Mg2Pd3Zn in P4/mmm / AM05 / ΔE_f -0.64 eV per atom
La2SbAs in #166 / rMS-RPBEl / cell volume per atom 32.2 Å³/atom
AlSb in #216, +1% isotropic strain within the (111) plane / PET-OMat-S+D3(BJ) (machine-learned potential) / cell volume per atom 29.6 Å³/atom [measured: unstrained AlSb (F-43m): volume 28.86 Å³/atom (diffraction)]
BaCuAgO2 in #15 / B3PW91 / calculated E_gap 3.50 eV
K2AlInO4 in #10 / DFT (r2SCAN) / cell volume per atom 12.9 Å³/atom
K2TaRuO6 in #225 / TM (remark: not the ground state; doubtful: the cells may be in different spin or electronic states, so their differences needn't come from the stated change) / cell volume per atom 12.3 Å³/atom
Li2InBS4 in #82 / DFT (r2SCAN) / ΔE_f -1.02 eV per atom
Co3Cu in P4/mmm / hybrid DFT (HSE06) (remark: doubtful: the run may have ended in a false, metastable or unconverged electronic or spin state) / lowest zone-center optical phonon frequency (negative if imaginary) -221.6 cm-1
ScInTe3 in #11 / optB88-vdW / B_0 26 GPa
Ra2ZrSnO6 in #225, +2% isotropic strain within the (001) plane / LC-ωPBE / calculated minimum vertical band gap 10.89 eV
CdHgSTe in #160, -3.6% isotropic strain within the (10-10) plane / hybrid DFT (HSE06) / cell volume per atom 29.2 Å³/atom
B1 GaP / MS2 / ΔE_f 0.01 eV per atom [measured: GaP (F-43m): formation enthalpy -101 kJ/mol, or -0.523 eV/atom]
Sr4Ti3O10 in #139, -0.8% isotropic strain within the (110) plane / MACE-MPA-0 (machine-learned potential) / cell volume per atom 12.8 Å³/atom
Cu2YGaS4 in I-4 / DFT-PBEsol / B_0 78 GPa
Sr2TeBrCl in #156 / r2SCAN+D3(BJ) / cell volume per atom 33.4 Å³/atom
ZnAg3 in Pm-3m / hybrid DFT (HSE06) / cell volume per atom 16.9 Å³/atom
WCo2 in Fd-3m, on the lattice of TaCo2 / DFT-PBEsol / net magnetization 0.29 μB/atom
ZrRu3B in Pm-3m / MS2 / cell volume per atom 13.7 Å³/atom
KNaTl2I4 in #10 / DFT (LDA) / calculated E_gap 2.55 eV
L12 PtPd3 / hybrid DFT (HSE06) (remark: doubtful: it includes the strain energy of another functional's geometry) / ΔE_f -0.02 eV per atom
GaBP2 in #160 / DFT-PBEsol / lowest zone-center optical phonon frequency (negative if imaginary) 122.9 cm-1
CaTiN2 in #129 / DFT (r2SCAN) / lowest zone-center optical phonon frequency (negative if imaginary) 129.1 cm-1
La3Y3Bi3Te2Se in #8, at 3 GPa / PET-MAD-S 1.6 (machine-learned potential) / cell volume per atom 30.3 Å³/atom
AuAg in Fd-3m / DFT-PBEsol / cell volume per atom 16.8 Å³/atom
Li2ScYSe4 in P2/m / r2SCAN+D3(BJ) / calculated minimum vertical band gap 1.722 eV
V2In in I4/mmm / PBEsol+DMFT / largest persistent d-electron local moment in the paramagnet 0.282 μ_B / largest unscreened (instantaneous) d-shell local moment 1.942 μ_B / QP mass enhancement 1.385
Ti5MoCo4 in #123 / DFT-PBEsol (remark: without LO-TO splitting) / ω_max(Γ) 339 cm-1
Cs3Rb2CuSb2 in #166 / hybrid DFT (HSE06) / calculated minimum vertical band gap 1.884 eV
Li9BiSb2 in #71 / DFT (r2SCAN) / directionally averaged hole effective mass (harmonic mean) 0.274 m0
Bi2AsPSe8 in #1 / rVV10 / ΔE_f -0.08 eV per atom
K3NaMoWO8 in P3m1, +0.5% uniaxial strain along [11-20] / DFT-PBEsol / calculated minimum vertical band gap 4.646 eV
SrBe2As2 in #139 / hybrid DFT (HSE06) / calculated minimum vertical band gap 1.393 eV